Computed values

Task: estimate the HSE06 hybrid DFT result for Cs₂PbSn in C2/c, #15.
Answer: computed direct band gap 1.40 eV

Q: What does HSEsol give for CsMgSb in P6₃/mmc, #194?
A: The ΔH_f is -0.6 eV atom⁻¹.

Q: What does HSE06 hybrid DFT give for MgCdTe2 in I-42d?
A: The computed direct band gap is 2.45 eV.

Task: estimate the HSE06 hybrid DFT result for Ba₃Lu₂O₅Se in P4/mmm, #123.
Answer: ΔH_f -3.0 eV atom⁻¹

Task: estimate the r2SCAN meta-GGA result for CuGeTeCl in P3m1.
Answer: V/N 25 Å³/atom

Q: What does r2SCAN meta-GGA give for Sr2Pb2SmCu3O8 in P4/mmm (remark: 4f levels left out)?
A: The computed direct band gap is 0.56 eV.

Task: estimate the HSE06 hybrid DFT result for mercuric sulfate in Pmn2₁, #31.
Answer: computed band gap 3.2 eV
In experiments on HgSO4 (Pmn21), the band gap is 4.13 eV (298 K, UV-Vis-NIR transmittance).

Q: What does r2SCAN meta-GGA give for LiCo₆P₄ in P6̄m2, #187 (remark: the magnetic order is undecided)?
A: The absolute value of the spin polarization at E_F is 7 %.

Task: estimate the DFT (PBE) result for Pt4CuAl3 in Pbam.
Answer: ΔH_f -0.8 eV atom⁻¹

Task: estimate the r2SCAN meta-GGA result for hexagonal cesium magnesium trichloride.
Answer: net magnetization 0.0 μB/atom

Q: What does DD-r2SCANH with spin-orbit coupling give for Sr₂ScF₇ in P2₁/c, #14?
A: The difference between the lowest direct and fundamental band gaps (E_dir − E_g) in DD-r2SCANH is 0.00 eV.

Q: What does r2SCAN meta-GGA give for Ba2CuPdO4 in P21/m?
A: The maximum on-site magnetic moment is 0.48 μ_B, the volume magnetization μ_0M is 0.00 T and the energy of the lowest non-ferromagnetic order relative to the ferromagnetic state is -74 meV per magnetic atom.

Q: What does r2SCAN meta-GGA give for Mg2Pt2Pb in P4/mbm?
A: The net magnetization is 0.0 μB/atom.

Q: What does DFT (PBE) give for Th3Pt3As4 in I-43d?
A: The computed band gap is 0.4 eV.

Task: estimate the r2SCAN meta-GGA result for Ca₂Co₃Fe₂O₁₀ in P1, #1.
Answer: V/N 11 Å³/atom

Q: What does r2SCAN+U give for SrMnHf₂O₆ in Cmcm, #63?
A: The energy of the lowest non-ferromagnetic order relative to the ferromagnetic state is -6 meV per magnetic atom.

Q: What does r2SCAN meta-GGA give for KLaCu₂As₂ in P3̄m1, #164?
A: The net magnetization is 0.0 μB/atom.

Q: What does r2SCAN meta-GGA give for Ti₉N in C2/m, #12?
A: The crystallographic density D_x is 4.62 g/cm³, the decomposition energy ΔE_d (compound minus competing phases) is 36 meV atom⁻¹, the cohesive energy of the solid is 5.10 eV atom⁻¹ and the total density of states (TDOS) at E_F is 0.79 per eV per atom.

Task: estimate the HSE06 hybrid DFT result for SrLaTaO₅ in C2, #5.
Answer: computed direct band gap 5.34 eV

Q: What does r2SCAN+U fit to orders, mean field give for MnFeO₄ in I4₁md, #109 (transition: Curie)?
A: The mean-field Curie temperature from energy mapping is 665 K.

Q: What does r2SCAN+rVV10 give for LaZrPN₄ in P2₁/m, #11?
A: The V/N is 13 Å³/atom.

Q: What does r2SCAN+rVV10 give for Cs₄Ti₂Si₂S₁₁ in P1, #1 (ISPIN = 1)?
A: The ΔH_f is -1.3 eV atom⁻¹.

Task: estimate the r2SCAN+U result for Y₂VMoO₇ in Imma, #74.
Answer: ΔH_f -3.1 eV atom⁻¹

Task: estimate the r2SCAN meta-GGA result for ZrCrAl in Cmcm, #63.
Answer: crystallographic density D_x 5.37 g/cm³, decomposition energy ΔE_d (compound minus competing phases) 58 meV atom⁻¹, cohesive energy of the solid 4.56 eV atom⁻¹ and total density of states (TDOS) at E_F 0.75 per eV per atom

Task: estimate the r2SCAN meta-GGA result for LaCr2Si2C in P4/mmm.
Answer: net magnetization 0.0 μB/atom

Task: estimate the DFT (PBEsol) result for Li₂PtS₂ in Immm, #71 (compare: mixture).
Answer: GGA-PBEsol bandgap E_g 0.84 eV

Q: What does r2SCAN+U give for YMn₇O₁₂ in Im3̄, #204?
A: The ΔH_f is -2.2 eV atom⁻¹.

Task: estimate the r2SCAN+U result for FeVWO₇ in R3, #146.
Answer: maximum on-site magnetic moment 4.01 μ_B, volume magnetization μ_0M 0.00 T and energy of the lowest non-ferromagnetic order relative to the ferromagnetic state -5 meV per magnetic atom

Q: What does r2SCAN meta-GGA give for Li₄CaMgO₄ in P3̄m1, #164?
A: The V/N is 9 Å³/atom.

Q: What does r2SCAN meta-GGA give for CaBe₂O₃ in Cmc2₁, #36?
A: The crystallographic density D_x is 3.24 g/cm³, the decomposition energy ΔE_d (compound minus competing phases) is 48 meV atom⁻¹ and the cohesive energy of the solid is 6.04 eV atom⁻¹.

Task: estimate the DFT (PBE) result for rubidium telluride in I4/mmm, #139.
Answer: computed direct band gap 1.39 eV

Q: What does r2SCAN meta-GGA give for CeFeSiH in P4/nmm?
A: The net magnetization is 0.0 μB/atom.